Computed values

| Formula | Symmetry | Case | Method | Remark | Result | measured |
|---|---|---|---|---|---|---|
| cubic RbMgCl₃ | - | - | rev-vdW-DF2 | - | volume 25.5 Å³ per atom | RbMgCl3 (P63/mmc): volume 25.54 Å³/atom (diffraction) |
| Pd | No. 225 | uniaxial strain ∥ [111]: -1.6% | r2SCAN-L | - | volume 15.2 Å³ per atom | unstrained Pd (Fm-3m): volume 14.71 Å³/atom (diffraction) |
| S3 Se7 Sn1 W4 | No. 156 | - | GFN1-xTB (tight binding) | - | elastic constant C33 111.1 GPa; elastic constant C44 16.85 GPa; Poisson's ratio (Hill average) 0.295 | - |
| Hf1 Se3 Sn1 Te1 | No. 156 | - | HSE06+D3(BJ) | - | volume 25.3 Å³ per atom | - |
| Cs1 Li2 Sb1 | No. 38 | - | PBEsol | - | lowest optical phonon at the zone centre (negative if imaginary) 15.98 cm⁻¹ | - |
| CsKNb2O6 | R3m | - | r²SCAN | - | volume 14.1 Å³ per atom | - |
| Cu2 Hg1 Se2 Si1 Te2 | No. 5 | - | HISS+SOC | - | calculated smallest direct gap 1.167 eV; hole mass (harmonic mean over directions) 0.211 m_e | - |
| Pd1 Pt1 | No. 166 | - | PET-OMat-S (machine-learned potential) | without LO-TO splitting | highest zone-center phonon 203 cm⁻¹ | - |
| Ag2 Ca1 O4 | No. 88 | - | revPBE0 | - | calculated smallest direct gap 3.348 eV | - |
| Al1 As1 B2 Ga1 N3 | No. 6 | - | LDA | doubtful: the cell and its end members may not have kept one structure | energy of mixing from Ga3AlN3As and B3AlN3As in the Pm structure 83.60 meV/atom | - |
| In1 La1 Zn4 | No. 65 | - | SOGGA | - | formation energy -0.32 eV per atom | - |
| Ga1 O4 Ta1 | No. 65 | - | revTPSS | - | electron effective mass 0.60 electron masses | - |
| Hf1 Nb1 Pd4 | No. 47 | cell parameters taken from TaNbPd₄ | r²SCAN | - | electron-phonon coupling constant λ 0.413; electrons' mean free path at 300 K 7.282 nm | - |
| TiGaSi | Cmcm | +1.6% uniaxial strain along [010] | CHGNet 0.3.0 (machine-learned potential) | - | energy relative to the unstrained cell 0.687 meV/atom; uniaxial stress, positive in tension 0.830 GPa | - |
| Ge1 Nb1 Ta1 | No. 107 | - | PBEsol | - | phonon-limited resistivity at 300 K 22.7 μΩ cm | - |
| Cd1 F6 Mg1 Rb2 | No. 225 | (001) plane strained biaxially by +2.25% | r²SCAN | - | lowest optical phonon at the zone centre (negative if imaginary) 76.71 cm⁻¹; mean electronic relative permittivity 2.199; long-wavelength refractive index (mean over directions) 1.483; birefringence (extraordinary less ordinary index) -0.002 | - |
| C1 Lu1 S1 Sc1 | No. 160 | - | PBEsol | doubtful | resistivity from phonons at 300 K (in the basal plane) 39.90 μΩ cm; resistivity from phonons at 300 K (along c) 47.69 μΩ cm; electron-phonon coupling constant λ 0.132; electrons' mean free path at 300 K 19.98 nm | - |
| Ga1 Y2 Zn1 | No. 123 | - | PBEsol | - | phonon-limited resistivity at 300 K 36.9 μΩ cm | - |
| PbTiO3 | P21/m | - | CAM-B3LYP | - | calculated smallest direct gap 7.241 eV | - |
| Li1 Pb1 Rh1 Ti1 | No. 216 | - | evGW0@r2SCAN | - | calculated smallest direct gap 1.837 eV | - |
| As1 Mg4 P2 Rb1 | No. 123 | - | AM05 | - | volume 25.0 Å³ per atom | - |
| RuB | P-6m2 | +2% biaxial strain in the (10-10) plane, other dimensions held | SG4 | - | lowest optical phonon at the zone centre (negative if imaginary) 516.2 cm⁻¹ | - |
| B2 C2 Sc1 | No. 140 | - | PET-MAD-S 1.6 (machine-learned potential) | - | formation energy -0.49 eV per atom | - |
| CaFe2Si2 | I4/mmm | +2% uniaxial strain along [100] | LDA | - | magnetic moment 0.53 μB per atom | - |
| Al4 Cu3 Rh1 | No. 229 | - | HSE06 | - | volume 13.2 Å³ per atom | - |
| Ca4 Sn1 Te5 | No. 139 | - | r²SCAN | - | volume 32.6 Å³ per atom | - |
| At1 Ba1 H1 | No. 129 | - | HSE06 | - | calculated band gap 3.55 eV | - |
| MoWO4 | P4/mmm | - | SOGGA | doubtful: the cell and its end members may not have kept one structure | energy of mixing from MoO2 and WO2 in the Fm-3m structure -15.76 meV/atom | - |
| Mg2TaO3 | P-3m1 | - | HSE12 | - | volume 9.6 Å³ per atom | - |
| Be1 Se1 Te3 Zn3 | No. 38 | - | mBEEF | - | volume 25.8 Å³ per atom | - |
| Cu3Al3SiSe8 | P-4 | - | HSE06 | - | calculated smallest direct gap 2.600 eV | - |
| Al1 O4 Sb1 | No. 4 | - | SCAN | doubtful: it includes the strain energy of another functional's geometry | formation energy -2.06 eV per atom | - |